Calculated properties

- Si8C7Ge in Pm, -1% biaxial strain in the (100) plane: PBE volume 11.4 Å³/atom
- MnP-type NiGe, -2.4% biaxial strain in the (100) plane: LAK computed band gap 0.00 eV
- BaTiO3 in Amm2: PBE volume 13.3 Å³/atom; vs experiment: volume = 12.87 Å³/atom (diffraction)
- WMoSe4 in P3m1: vdW-DF-C09 volume 19.8 Å³/atom
- Al1 Bi2 O6 Ru1 in P4/mmm, no. 123: r²SCAN (remark: doubtful: it includes the strain energy of another functional's geometry) formation energy -1.52 eV/atom
- WMo3Te8 in Pmm2, +2% uniaxial strain along [001]: rev-vdW-DF2 volume 25.7 Å³/atom
- Zr2TiGeO8 in Cm, -1.2% biaxial strain in the (010) plane: rigid-ion Morse (force field) (remark: doubtful: it relaxed to a cell whose proportions differ from the given one's by over 8%) volume 12.6 Å³/atom
- HfTaSe4, sheet, +3% biaxial strain in its plane: r²SCAN lowest optical phonon at the zone centre (negative if imaginary) 58.85 cm⁻¹
- Li1 Rh1 in P6̄m2, no. 187: PBE+rVV10L density of states within about 0.2 eV of the Fermi level 0.789 states/eV per atom, mean Fermi velocity 4.257 10⁵ m/s
- AlTaO4 in Pbcn, +1.6% biaxial strain in the (010) plane: PBEsol (remark: without LO-TO splitting) highest zone-center phonon frequency 828 cm-1
- Ge3 Pb2 Si1 in P3m1, no. 156, +3% biaxial strain in the (0001) plane, other dimensions held: PET-OMat-S (machine-learned potential) energy relative to the unstrained cell 16.37 meV/atom, mean in-plane stress, positive in tension 2.757 GPa
- Pb2BeS2Se in P3m1: HSEsol computed band gap 0.22 eV